Calculated properties

Compound  Symmetry  System  Functional  Result  measured
Pb3ZnS2Se2  R3m  on the lattice of Pb3CdS2Se2  LDA+SOC  calculated E_g^dir 0.541 eV  -
SrPbSSe  R3m  lattice parameters set to BaPbSSe values  DFT-r2SCAN  calculated E_g^dir 1.994 eV  -
InGaF6  R-3  -  DFT-HSE06  calculated E_g^dir 7.069 eV  -
CdHfN2  I-42d  lattice parameters set to ZnHfN2 values  LAK  calculated E_g^dir 3.325 eV  -
Ba4SeS2Te  Pmmm  +0.5% uniaxial strain along [001]  r²SCAN0+SOC  calculated E_g^dir 3.345 eV  -
LaYO3  P-3m1  P = 7.5 GPa  LDA (VWN)  calculated E_g^dir 3.805 eV  -
TlPO4  Cmcm  -  DFT (LDA)  calculated E_g^dir 1.111 eV  -
Cu2S  P43212  -  DFT-HSE06  calculated E_g^dir 1.551 eV  Cu2S (monoclinic low chalcocite, P21/c): smallest direct gap 1.47 eV (nanostructure, film, UV-visible reflectance)
CaMg5As4  P-3m1  -  HSEsol  calculated E_g^dir 1.917 eV  -
Sr2Se3  I4_1md  P = 4 GPa  DFT-HSE06  calculated E_g^dir 1.136 eV  -
LiVF6  C2/m  -  DFT-HSE06  calculated E_g^dir 4.951 eV  -
ordered FrNaTe0.75Se0.25  I4mm  -  DFT-PBEsol  calculated E_g^dir 1.722 eV  -
AlSb  -  -3% [111] uniaxial strain, lateral dimensions fixed  DFT (LDA)  calculated E_g^dir 1.536 eV  unstrained AlSb (zincblende, F-43m): smallest direct gap 2.3 eV (0 K, at zone centre)
ordered Ga0.4Sc0.6N  R3m  lattice parameters set to Ga2Al3N5 values  HSE12+SOC  calculated E_g^dir 4.560 eV  -
Cd5Hg2S6Se  Imm2  -  r²SCAN-L  calculated E_g^dir 0.523 eV  -
SrPtO3  Imma  +1% (100) biaxial strain  DFT-HSE06  calculated E_g^dir 1.437 eV; E_strained − E_unstrained 2.665 meV/atom; average in-plane normal stress (+ tensile, − compressive) 3.415 GPa  -
Ag2ZrCl6  R-3  -  DFT-HSE06  calculated E_g^dir 4.090 eV  -
Ga2Al2P3N  R3m  -  DFT-PBEsol  calculated E_g^dir 0.209 eV  -
CsIrO2  R-3m  -  DD-RSH-CAM  calculated E_g^dir 4.094 eV  -
ordered In0.5Ga0.5S0.5Se0.5  R3m  -3% biaxial (0001) strain at constant perpendicular cell length  r²SCAN+D3(BJ)  calculated E_g^dir 1.593 eV  -
AgAlSnSe4  I-4  -  DFT-HSE06  calculated E_g^dir 2.102 eV  -
CaCsSCl  R3m  on the lattice of CaTlSCl  DFT (LDA)  calculated E_g^dir 2.973 eV  -
Cd3Mg2S4Te  R3m  -  vdW-DF-cx  calculated E_g^dir 0.632 eV  -
LiVCoAl  F-43m  +1.2% biaxial strain in the (001) plane  DFT-HSE06  calculated E_g^dir 1.266 eV; E_strained − E_unstrained 3.069 meV/atom; average in-plane normal stress (+ tensile, − compressive) 3.518 GPa  -
ordered ZnSe0.125Te0.875  P-4m2  -  evGW0@PBEsol  calculated E_g^dir 2.084 eV  -
TaRhSn  F-43m  -  DFT-r2SCAN  calculated E_g^dir 1.677 eV  -
wurtzite GaAs  P6_3mc  +3% biaxial (11-20) strain at constant perpendicular cell length  DFT-HSE06  calculated E_g^dir 0.637 eV; E_strained − E_unstrained 21.60 meV/atom; average in-plane normal stress (+ tensile, − compressive) 4.702 GPa  unstrained GaAs (sphalerite, F-43m): band gap 1.43 eV (at Γ)
Cu2SnCl6  R3  +3% biaxial (0001) strain at constant perpendicular cell length  HSE06+D3(BJ)  calculated E_g^dir 2.366 eV; E_strained − E_unstrained 8.223 meV/atom; average in-plane normal stress (+ tensile, − compressive) 1.842 GPa  -
OsP4  C2221  -  HISS+SOC  calculated E_g^dir 1.953 eV  OsP4 (h, triclinic, P-1): band gap 0.6 eV (powder, 450 to 500 K, thermal gap, twice the resistivity activation energy, resistivity vs temperature)
BaIn2PbCl6  R3  -  DFT-HSE06  calculated E_g^dir 4.285 eV; hole conductivity effective mass (directional harmonic mean) 3.711 m0; Hill shear modulus 4.21 GPa; VRH-averaged elastic modulus E 11.38 GPa; single-crystal elastic constant C11 21.30 GPa; single-crystal elastic constant C12 13.83 GPa  -
HfSi2GeO8  Cmm2  -  optB88-vdW  calculated E_g^dir 2.436 eV  -
1T-SnS2  -  applied [0001]–[11-20] shear of +0.75%  DFT (LDA)  calculated E_g^dir 1.757 eV  unstrained SnS2 (CdI2 type, P-3m1): smallest direct gap 2.88 eV (single crystal, forbidden direct transitions, optical absorption)